{"formula": "tetragonal YSc2ZnN", "sg": "P4/mmm, tetragonal", "xc": "MACE-MPA-0 (machine-learned potential)", "lowest Γ-point phonon frequency excluding acoustic modes (imaginary reported as negative) [cm⁻¹]": 107.3}
{"formula": "ZrSnSi2O8", "sg": "I-4", "case": "+3% biaxial strain in the (001) plane", "xc": "mBJ", "electron effective mass [m_e]": 0.61}
{"formula": "hexagonal LaFe2Ge", "sg": "P63/mmc, hexagonal", "xc": "HSE06 hybrid DFT", "remark": "doubtful: the cell isn't fully relaxed", "ΔE_f [eV atom⁻¹]": -0.2}
{"formula": "cubic Ba2UMnS6", "sg": "Fm-3m, cubic", "case": "uniaxially strained by +1% along [110]", "xc": "SevenNet-0 (machine-learned potential)", "strain energy [meV/atom]": 0.441, "σ_uniaxial (tensile > 0) [GPa]": 0.565}
{"formula": "monoclinic Pb2Hf2ZrO8", "sg": "C2/m, monoclinic", "case": "pressure: 20 GPa", "xc": "r2SCAN meta-GGA", "photon energy at which the absorption coefficient reaches 10 μm⁻¹ [eV]": 4.124, "R at 589 nm [%]": 15.60, "n(589 nm)": 2.306, "absorption index k at 589 nm": 0.000, "n(193 nm)": 2.727, "absorption index k at 193 nm": 1.056}
{"formula": "trigonal MoSiO2", "sg": "P3m1, trigonal", "xc": "HSE06 hybrid DFT", "N(E) within ~0.2 eV of E_F [states/eV per atom]": 0.235, "mean magnitude of the group velocity on the Fermi surface [10⁵ m/s]": 7.750}
{"formula": "tetragonal Mg3Lu4Ga", "sg": "P4/mmm, tetragonal", "xc": "PET-OMAD-S (machine-learned potential)", "ΔE_f [eV atom⁻¹]": -0.2}
{"formula": "hexagonal SnS2 (tin(IV) sulfide)", "sg": "P63/mmc, hexagonal", "xc": "HSE06+D3(BJ)", "theoretical lowest direct band-gap energy E_dir [eV]": 1.150, "measured": "SnS2 (P-3m1): smallest direct gap 2.88 eV (optical measurement)"}
{"formula": "Sr2FeCuO4", "sg": "C2/m", "xc": "DFT (PBEsol)", "largest local spin magnetic moment μ_spin [μB]": 2.360}
{"formula": "rhombohedral ordered Sn0.5Si1.5O3", "sg": "R3, rhombohedral", "case": "ordered, space group R3, 50% unlike pairs", "xc": "rev-vdW-DF2", "theoretical band gap [eV]": 1.2}
{"formula": "AuRhO2", "sg": "P63/mmc", "xc": "r2SCAN meta-GGA", "remark": "doubtful", "reciprocal of the direction-averaged inverse hole effective mass [m_e]": 4.176}
{"formula": "trigonal BaOsSbO6", "sg": "P312, trigonal", "xc": "AM05", "remark": "doubtful: it includes the strain energy of another functional's geometry", "ΔE_f [eV atom⁻¹]": -1.6}
{"formula": "C2H8ClN5O", "sg": "P-1", "xc": "optB86b-vdW", "reciprocal of the direction-averaged inverse hole effective mass [m_e]": 3.721}
{"formula": "monoclinic Zn6S5Te", "sg": "C2, monoclinic", "xc": "r2SCAN meta-GGA", "electron effective mass [m_e]": 0.19}
{"formula": "tetragonal SmLa2O4Cl", "sg": "P4/mmm, tetragonal", "xc": "r2SCAN meta-GGA", "lowest Γ-point phonon frequency excluding acoustic modes (imaginary reported as negative) [cm⁻¹]": 24.07}
{"formula": "rhombohedral Be2BO3H", "sg": "R-3c, rhombohedral", "case": "(0001)-plane biaxial strain: +1.5%", "xc": "r²SCAN+rVV10", "mean atomic volume [Å³ per atom]": 10}